At the r2SCAN+rVV10 level, Y7CoI12 (R-3) (remark: without LO-TO splitting) shows a maximum zone-center phonon frequency (no LO-TO splitting) of 262 cm-1.

According to r2SCAN+U, KV(HPO$_{3}$)$_{2}$ (Cmc2$_{1}$, No. 36) (remark: without LO-TO splitting) has a maximum zone-center phonon frequency (no LO-TO splitting) of 2557 cm-1.

At the r2SCAN+U level, the sodium uranium molybdenum oxide Na$_{4}$UMo$_{4}$O$_{16}$ (I4$_{1}$/a, No. 88) (remark: without LO-TO splitting) shows a maximum zone-center phonon frequency (no LO-TO splitting) of 950 cm-1.

According to r2SCAN+U+rVV10, CoCl2·2H2O (C2/m) (remark: has imaginary modes; without LO-TO splitting) has a maximum zone-center phonon frequency (no LO-TO splitting) of 3579 cm-1.

At the r²SCAN level, pyrite-type RhS$_{2}$ (remark: without LO-TO splitting) shows a maximum zone-center phonon frequency (no LO-TO splitting) of 352 cm-1.

According to r2SCAN+rVV10, SiSeS (Ima2, No. 46) (remark: without LO-TO splitting) has a maximum zone-center phonon frequency (no LO-TO splitting) of 589 cm-1.

According to r²SCAN, D024 ZrPd$_{3}$ (remark: without LO-TO splitting) has a maximum zone-center phonon frequency (no LO-TO splitting) of 212 cm-1.

According to r2SCAN+U, Ca$_{2}$CoSbO$_{6}$ (P2$_{1}$/c, No. 14) (remark: without LO-TO splitting) has a maximum zone-center phonon frequency (no LO-TO splitting) of 720 cm-1.

According to r²SCAN, the Ni-Sn compound Ni$_{3}$Sn$_{4}$ (C2/m, No. 12) (remark: without LO-TO splitting) has a maximum zone-center phonon frequency (no LO-TO splitting) of 242 cm-1.

According to r²SCAN, Ba2SrO3 (P-3m1) (remark: without LO-TO splitting) has a maximum zone-center phonon frequency (no LO-TO splitting) of 414 cm-1.

At the r²SCAN level, KB$_{3}$H$_{8}$ (P2$_{1}$/m, No. 11) (remark: without LO-TO splitting) shows a maximum zone-center phonon frequency (no LO-TO splitting) of 2546 cm-1.

At the r²SCAN level, the lithium erbium tungsten oxide LiErW$_{2}$O$_{8}$ (P2/c, No. 13) (remark: without LO-TO splitting) shows a maximum zone-center phonon frequency (no LO-TO splitting) of 923 cm-1.

At the r²SCAN level, Ag$_{2}$MgP$_{2}$S$_{6}$ (C2/c, No. 15) (remark: without LO-TO splitting) shows a maximum zone-center phonon frequency (no LO-TO splitting) of 556 cm-1.

At the r²SCAN level, IrZnCa2O6 (C2/m, #12) (remark: without LO-TO splitting) shows a maximum zone-center phonon frequency (no LO-TO splitting) of 753 cm-1.

According to r2SCAN+U, crednerite CuMnO$_{2}$ (remark: without LO-TO splitting) has a maximum zone-center phonon frequency (no LO-TO splitting) of 681 cm-1. As measured, CuMnO2 (C2/m) has a highest zone-centre phonon of 679 cm⁻¹ (powder, Raman scattering at room temperature).

At the r2SCAN+rVV10 level, the strontium bismuth aluminum selenide Sr$_{2}$BiAlSe$_{5}$ (Cmc2$_{1}$, No. 36) (remark: without LO-TO splitting) shows a maximum zone-center phonon frequency (no LO-TO splitting) of 410 cm-1.

At the r²SCAN level, IrIn2 (Fddd) (remark: has imaginary modes; without LO-TO splitting) shows a maximum zone-center phonon frequency (no LO-TO splitting) of 213 cm-1.

At the r2SCAN+rVV10 level, C$_{6}$H$_{8}$CdCl$_{2}$N$_{2}$ (P2$_{1}$/m, No. 11) (remark: without LO-TO splitting) shows a maximum zone-center phonon frequency (no LO-TO splitting) of 3519 cm-1.

According to r²SCAN, the barium magnesium copper phosphide Ba$_{3}$Mg$_{2}$Cu$_{2}$P$_{4}$ (P$\bar{3}$m1, No. 164) (remark: without LO-TO splitting) has a maximum zone-center phonon frequency (no LO-TO splitting) of 346 cm-1.

At the r2SCAN+rVV10 level, rock-salt NaI (remark: without LO-TO splitting) shows a maximum zone-center phonon frequency (no LO-TO splitting) of 126 cm-1. Measurements on NaI (Fm-3m) find a highest zone-centre phonon of 115 cm⁻¹ (film, far-infrared transmission).

At the r²SCAN level, Sm2MgIrO6 (P21/c) (remark: without LO-TO splitting) shows a maximum zone-center phonon frequency (no LO-TO splitting) of 690 cm-1.

According to r²SCAN, LiMnO4 (Cmcm) (remark: without LO-TO splitting) has a maximum zone-center phonon frequency (no LO-TO splitting) of 1019 cm-1.

According to r2SCAN+rVV10, the cesium zinc sulfide Cs$_{2}$Zn$_{3}$S$_{4}$ (Ibam, No. 72) (remark: without LO-TO splitting) has a maximum zone-center phonon frequency (no LO-TO splitting) of 336 cm-1.

According to r2SCAN+rVV10, Cs2Te (Pnma) (remark: without LO-TO splitting) has a maximum zone-center phonon frequency (no LO-TO splitting) of 91 cm-1.

At the r²SCAN level, the erbium sulfide ErS$_{2}$ (P2$_{1}$/c, No. 14) (remark: without LO-TO splitting) shows a maximum zone-center phonon frequency (no LO-TO splitting) of 400 cm-1.

At the r²SCAN level, HfAu (P4/nmm) (remark: without LO-TO splitting) shows a maximum zone-center phonon frequency (no LO-TO splitting) of 163 cm-1.

According to r2SCAN+U, Ca5FeO6 (C2/m) (remark: without LO-TO splitting) has a maximum zone-center phonon frequency (no LO-TO splitting) of 491 cm-1.

According to r²SCAN, orthorhombic perovskite YInO$_{3}$ (remark: without LO-TO splitting) has a maximum zone-center phonon frequency (no LO-TO splitting) of 630 cm-1. In experiments on YInO3 (P63cm), the highest zone-centre phonon is 611 cm⁻¹ (powder, 295 K, Raman).

According to r2SCAN+rVV10, HfGeTe (P4/nmm, No. 129) (remark: without LO-TO splitting) has a maximum zone-center phonon frequency (no LO-TO splitting) of 214 cm-1.

At the r²SCAN level, Ba4Ga6O12S (I-43m) (remark: without LO-TO splitting) shows a maximum zone-center phonon frequency (no LO-TO splitting) of 826 cm-1.

At the r²SCAN level, SrLa$_{4}$Si$_{3}$O$_{13}$ (P6$_{3}$, No. 173) (remark: without LO-TO splitting) shows a maximum zone-center phonon frequency (no LO-TO splitting) of 1003 cm-1.

At the r²SCAN level, CsNa3P4O12·4H2O (Imm2) (remark: without LO-TO splitting) shows a maximum zone-center phonon frequency (no LO-TO splitting) of 3649 cm-1.